{"compound": "Ga2AlNP2", "space_group": "No. 119", "method": "DFT-r2SCAN", "electron effective mass m* [m_0]": 0.20}
{"compound": "Bi2SSeTe", "space_group": "No. 11", "method": "GW (G₀W₀@r2SCAN)", "theoretical Eg [eV]": 0.78}
{"compound": "Ti3Ta2NbV3Ru3", "space_group": "No. 35", "method": "PET-OMat-S (machine-learned potential)", "Hill shear modulus [GPa]": 72.14, "E_Hill [GPa]": 191.6, "ν (Hill average)": 0.328, "longitudinal wave velocity of the polycrystalline aggregate [km s⁻¹]": 5.451, "polycrystalline shear wave velocity [km s⁻¹]": 2.758, "Debye temperature from elastic constants [K]": 370.1}
{"compound": "CaZnGe", "space_group": "P63/mmc", "method": "DFT-PBEsol", "formation energy per atom [eV atom⁻¹]": -0.56}
{"compound": "NbFeCoSi", "space_group": "F-43m", "method": "DFT-r2SCAN", "electronic density of states near the Fermi level (within about 0.2 eV) [states/eV per atom]": 0.222, "mean Fermi speed [10⁵ m/s]": 2.809, "spin polarization near the Fermi level [%]": 96.81, "maximum spin magnetic moment on a single atom [Bohr magnetons]": 1.250}
{"compound": "zinc-blende ZnS", "space_group": "F-43m", "system": "-1% uniaxial strain along [001]", "measured": "unstrained ZnS (F-43m): volume 20.51 Å³/atom (diffraction)", "method": "SCAN+rVV10", "cell volume per atom [Å^3/atom]": 19.2}
{"compound": "In3AlSe6", "space_group": "No. 146", "system": "+0.75% biaxial strain in the (0001) plane", "method": "DFT-r2SCAN", "remark": "without LO-TO splitting", "maximum zone-center phonon frequency (no LO-TO splitting) [cm⁻¹]": 248}
{"compound": "Mo4AlSnC2", "space_group": "No. 187", "method": "optB88-vdW", "electronic density of states near the Fermi level (within about 0.2 eV) [states/eV per atom]": 0.696}
{"compound": "Cd5SSe3Te", "space_group": "No. 160", "system": "at 4 GPa", "method": "Stillinger-Weber (force field)", "remark": "without LO-TO splitting", "maximum zone-center phonon frequency (no LO-TO splitting) [cm⁻¹]": 372}
{"compound": "FeCoPt2", "space_group": "P4/mmm", "method": "EAM (force field)", "cell volume per atom [Å^3/atom]": 12.9}
{"compound": "Ti2WB6", "space_group": "No. 166", "method": "PET-OMat-S (machine-learned potential)", "frequency of the lowest Γ-point optical mode (negative values denote imaginary frequencies) [cm⁻¹]": 175.5}
{"compound": "Sc2RuSn", "space_group": "P4/mmm", "method": "DFT-PBEsol", "mean ρ0 × λ over crystal directions [10⁻¹⁶ Ω m²]": 21.29, "ρλ perpendicular to the c-axis [10⁻¹⁶ Ω m²]": 23.32, "bulk resistivity × MFP, c direction [10⁻¹⁶ Ω m²]": 18.15, "ν (Hill average)": 0.325, "longitudinal wave velocity of the polycrystalline aggregate [km s⁻¹]": 4.581, "polycrystalline shear wave velocity [km s⁻¹]": 2.331}